Simulation summary

According to r2SCAN+D3(BJ), cubic sodium metaniobate (at 2 GPa) has a V/N of 12.1 Å³ per atom. In the lab, NaNbO3 (Pm-3m) at ambient pressure shows a volume of 12.24 Å³/atom (diffraction).

At the BEEF-vdW level, orthorhombic TiNb3Ga4 [Pmm2] (+3% biaxial strain in the (001) plane) shows a calculated electronic band gap of 0.00 eV.

At the PBE0 level, monoclinic C6Br4O6Ru2 [C2/m] (at 2 GPa) shows a calculated direct band gap of 4.245 eV.

At the HSE06+D3(BJ) level, orthorhombic Ga2O3 (gallium sesquioxide) [Pnma] shows a calculated electronic band gap of 3.29 eV. Experimentally, Ga2O3 (C2/m) has a band gap of 4.98 eV.

According to r2SCAN+D3(BJ), orthorhombic C5H3Br2N [Fmm2] (remark: doubtful) has an effective mass of electrons of 2.40 m_e.

According to PET-OMat-S (machine-learned potential), tetragonal Ti2VAu [P4/mmm] has a lowest q = 0 optical phonon frequency ν_opt (minus sign if imaginary) of 122.2 cm^-1.

At the WC level, orthorhombic AlTaO4 (aluminum orthotantalate) [Cmcm] (remark: doubtful: it includes the strain energy of another functional's geometry) shows a formation energy per atom of -2.78 eV atom⁻¹.

According to r2SCAN, MgWN2 [P63/mmc] (-1% biaxial strain in the (0001) plane) has a V/N of 9.5 Å³ per atom.

According to r2SCAN, monoclinic MgZn3Hf4N8 [C2] has a calculated electronic band gap of 2.60 eV.

At the EAM (force field) level, rhombohedral AgCu2Al4 [R-3m] (at 4 GPa) shows a V/N of 14.9 Å³ per atom.

At the PET-OMAD-S (machine-learned potential) level, Ag9Al5In [R3] shows a V/N of 18.1 Å³ per atom.

According to PBEsol, MnNi7 [R-3m] (on the lattice of MnPd7) has a magnetic moment per atom of 0.50 μB per atom.

According to r2SCAN, tetragonal Hg5Al2 [I4/mmm] (at 2.5 GPa) has a theoretical density of 11.93 g/cm^3, an average nearest-neighbor distance of 2.985 angstrom and an avg. NN distance at the Hg site (14 neighbors) of 3.285 angstrom.

At the WC level, MnCoAl [I4mm] shows a magnetic moment per atom of 0.96 μB per atom.

At the r2SCAN level, RbRhSe2 [R-3m] shows a calculated direct band gap of 1.236 eV.

According to PET-OMAD-S (machine-learned potential), orthorhombic Ag7Ga [Pmmm] has a polycrystalline shear modulus in the Voigt-Reuss-Hill approximation of 31.98 GPa, a modulus of elasticity (Hill average) of 87.38 GPa, a νH of 0.366, a longitudinal sound speed in the polycrystalline material of 3.821 km s⁻¹, a polycrystalline transverse sound velocity of 1.756 km s⁻¹ and an elastic-constant Debye temperature TD of 231.4 K.

At the LDA level, tetragonal Nb3TaRu4 [P4/mmm] shows a calculated electronic band gap of 0.00 eV.

At the SCAN level, trigonal Mg3Cd2HgSe6 [P3m1] (at 8 GPa) shows a calculated electronic band gap of 1.36 eV.

At the PBEsol level, M-type lutetium orthotantalate (-1% biaxial strain in the (001) plane) shows a V/N of 11.6 Å³ per atom. Measurements on unstrained LuTaO4 (P2/c) find a volume of 11.92 Å³/atom (diffraction).

At the SG4 level, InAlPSb [P21/m] (+2% biaxial strain in the (001) plane, other dimensions held) shows an average DOS within approximately ±0.2 eV of the Fermi level of 0.344 states/eV per atom.

According to WC, CsScMnI6 [P312] has a magnetic moment per atom of 0.56 μB per atom.

At the optB88-vdW level, rhombohedral Au4B [R-3m] shows an average DOS within approximately ±0.2 eV of the Fermi level of 0.338 states/eV per atom.

At the r2SCAN level, a sheet of TaMoS2Se2 (+1% uniaxial strain along a shortest lattice vector) shows a cell length a of 3.375 angstrom, a b-axis lattice constant of 5.783 angstrom, an average nearest-neighbor distance of 2.472 angstrom, a thickness d from the bottommost to the topmost atom of 3.199 angstrom, a shortest bond length from Mo to its first coordination sphere of 2.428 angstrom and a longest Mo–X distance (X = first-shell neighbor) of 2.552 angstrom.

According to PBEsol, orthorhombic YZrNO2 [I212121] (at 12 GPa) has a V/N of 12.4 Å³ per atom.